Calculated properties

NbSSe, isolated sheet, +2% equibiaxial in-plane strain
functional: PBEsol
remark: without LO-TO splitting
highest Γ-point phonon frequency: 357 cm-1

tetragonal Sr2HfRuO6 (I4/m), +2% biaxial strain parallel to (100), zero out-of-plane strain
functional: RPBE
theoretical energy gap: 0.00 eV

orthorhombic ruthenium diboride, -1.6% [100] uniaxial strain
functional: PET-MAD-S 1.6 (machine-learned potential)
average volume per atom: 8.9 Å³/atom
experiment: unstrained RuB2 (Pmmn): volume = 8.97 Å³/atom (diffraction)

monoclinic Ga5As3Sb2 (Cm), -2.25% biaxial strain parallel to (001), zero out-of-plane strain
functional: PBE
mean NN distance: 2.501 Å
shortest As nearest-neighbour distance: 2.465 Å
maximum distance from As to its first-shell neighbors: 2.492 Å

monoclinic ZrSnS2Se2 (C2), -3% [010] uniaxial strain
functional: optB88-vdW
theoretical energy gap: 1.00 eV

rhombohedral In5P3As2 (R3m)
functional: GFN1-xTB (tight binding)
bulk modulus B: 61 GPa

triclinic Li2NiW2O8 (P-1), under biaxial strain of -0.5% in the (010) plane
functional: LDA+U
largest single-site spin moment (m_max): 1.771 μ_B
experiment: Li2NiW2O8 (P-1): ordered moment = 1.8 μB (for Ni, at 1.5 K, by neutron diffraction, on a powder)

monoclinic ZrHfO4 (P2_1)
functional: PBE
theoretical energy gap: 3.71 eV

Pb3Sn2ZnS6 (P4mm), at 1 GPa
functional: r²SCAN
average volume per atom: 24.4 Å³/atom

ZrTiSn2S8, sheet, +3% biaxial strain in its plane
functional: r²SCAN
E_vac − E_CBM: 6.36 eV

hexagonal Ta2Sn (P6_3/mmc)
functional: PBEsol
mean density of states in a window of roughly ±0.2 eV centred on EF: 0.825 states/eV per atom

rhombohedral TiBiFe2O6 (R3)
functional: PET-OMat-S (machine-learned potential)
G_VRH: 37.62 GPa
modulus of elasticity (Hill average): 103.5 GPa
C11: 241.5 GPa
C12: 130.0 GPa
C13: 95.00 GPa
C33: 166.2 GPa

orthorhombic lithium metagermanate (Li2GeO3) (Cmc2_1), under biaxial strain of -0.8% in the (001) plane
functional: PBEsol+D3
theoretical energy gap: 3.67 eV
experiment: unstrained Li2GeO3 (Cmc21): optical gap = 6.0 eV

tetragonal Hf2ZrTiO8 (I-42m)
functional: PBEsol
ΔHf: -3.49 eV/atom

cubic LiAg7 (Fm-3m), cell parameters taken from LiPt7
functional: GFN1-xTB (tight binding)
G_VRH: 52.83 GPa
modulus of elasticity (Hill average): 146.9 GPa
C11: 265.0 GPa
C12: 203.2 GPa
C44: 75.63 GPa
ν (Hill average): 0.391

monoclinic MgZn6O7 (C2/m)
functional: LDA
remark: doubtful
hole conductivity effective mass (directional harmonic mean): 0.836 m0